First-principles data

RbGeBrCl2 (Pna21); HSE06; calculated energy gap 3.8 eV
hexagonal CaLaO(BO3) (P-62m, no. 189); HSE06; calculated energy gap 4.9 eV
tetragonal cesium lithium lead chloride CsLi2PbCl5 (P4/mmm, no. 123); HSE06; calculated energy gap 4.4 eV
trigonal magnesium bismuth antimonide Mg3BiSb (P3m1, no. 156); HSE06; calculated energy gap 0.4 eV
cubic caesium hexafluoronickelate(IV) (Fm-3m, no. 225); r2SCAN+rVV10; calculated energy gap 2.5 eV
trigonal barium manganese antimonide BaMn2Sb2 (P-3m1, no. 164); r2SCAN; calculated energy gap 0.4 eV [lab value: BaMn2Sb2 (tetragonal ThCr2Si2-type, I4/mmm): band gap 0.41 eV (four-probe electrical resistivity)]
hexagonal yttrium cobalt ruthenium iodide Y2CoRuI (P63mc, no. 186); r2SCAN+rVV10; calculated energy gap 0.0 eV
monoclinic mercury zinc fluoride HgZnF4 (P2/c, no. 13); HSE06; calculated energy gap 3.8 eV
monoclinic CsGe2Br5 (Cm, no. 8); HSE06+D3; calculated energy gap 2.0 eV
Na3NiGaSi (P-3m1); r2SCAN+rVV10; calculated energy gap 0.0 eV
cubic Na3SbSe3 (P213, no. 198); HSE06; calculated energy gap 2.7 eV
orthorhombic molybdenum carbide Mo3C2 (Pmn21, no. 31); r2SCAN; calculated energy gap 0.0 eV [lab value: Mo3C2 (phase not stated): band gap 0 eV (metallic, no gap)]
K2LiOCl (P4/mmm); HSE06; calculated energy gap 3.7 eV
Si4OCl4 (P2/m), start: r²SCAN; GW (G0W0 from r2SCAN); calculated energy gap 3.0 eV
rhombohedral sodium gold fluoride NaAuF2 (R-3m, no. 166), start: r²SCAN; GW (G0W0 from r2SCAN); calculated energy gap 3.5 eV
MgCd (Pm-3m); r2SCAN+rVV10; calculated energy gap 0.0 eV